Calculated properties

When YRu2P2 (space group I4/mmm) is calculated with r2SCAN meta-GGA, the formation energy is -1.1 eV atom⁻¹. When K2NiVF6 (space group Fm-3m, cubic) is calculated with r²SCAN+U, the magnetic moment is 0.5 μ_B/atom. We ran r2SCAN meta-GGA on CaGdRu2O6 (space group Pmn2_1, orthorhombic) and found that its max. atomic moment is 6.84 μB, its saturation magnetization is 0.40 T, its absolute value of the spin polarization at EF is 100 % and its energetic preference for ferromagnetism over the lowest-lying alternative ordering is -5 meV per magnetic atom. When Li2(BF4)F (space group I4_1/amd, tetragonal) is calculated with r2SCAN meta-GGA, the incompressibility is 53 GPa. When PbCdO2 (space group P3121) is calculated with HSE06 hybrid DFT, the computed Eg^dir is 2.44 eV. We ran DFT (PBE) on alpha-boron (space group R-3m, rhombohedral) and found that its incompressibility is 211 GPa. Experiment gives B (phase not stated) a bulk modulus of 178 GPa (measurement temperature between 1 and 300 K). When Fe3Co (space group P4/mmm, tetragonal) is calculated with r2SCAN meta-GGA, the magnetic moment is 2.5 μ_B/atom. Measurements on Fe0.75Co0.25 (alloy, Im-3m) find a saturation moment per atom of 2.45 μB (magnetization). When Cs4SbCl (space group P4/mmm, tetragonal) is calculated with HSE06 hybrid DFT, the computed band-gap energy is 0.6 eV. We ran mBJ on half-Heusler ZrPdSn and found that its computed minimum direct gap minus fundamental gap with the modified Becke–Johnson potential is 0.53 eV. We ran r2SCAN meta-GGA on K3NiSiO5 (space group P-1) and found that its average volume per atom is 16 Å^3/atom. We ran r2SCAN meta-GGA on LiCrSe2 (space group P6_3mc, hexagonal) and found that its max. atomic moment is 2.95 μB, its saturation magnetization is 0.47 T and its energetic preference for ferromagnetism over the lowest-lying alternative ordering is 1 meV per magnetic atom. We ran r2SCAN meta-GGA on Sc5Ni4Cd (space group P4/mmm, tetragonal) and found that its formation energy is -0.4 eV atom⁻¹. When Cs2NaMoBr6 (space group Fm-3m) is calculated with r²SCAN+rVV10, the computed Eg^dir is 2.16 eV. When RbNaSe (space group P6_3/mmc, hexagonal) is calculated with r²SCAN+rVV10, the average volume per atom is 31 Å^3/atom. We ran DFT (PBE) on Sc6FeSb (space group P2_1/m, monoclinic) and found that its computed band-gap energy is 0.0 eV. We ran r²SCAN+rVV10 on sulvanite-type Cu3NbTe4 and found that its crystallographic density Dx is 6.40 g/cm³, its signed distance to the hull of all other phases (positive above) is -84 meV atom⁻¹ and its atomization energy per atom is 3.98 eV atom⁻¹.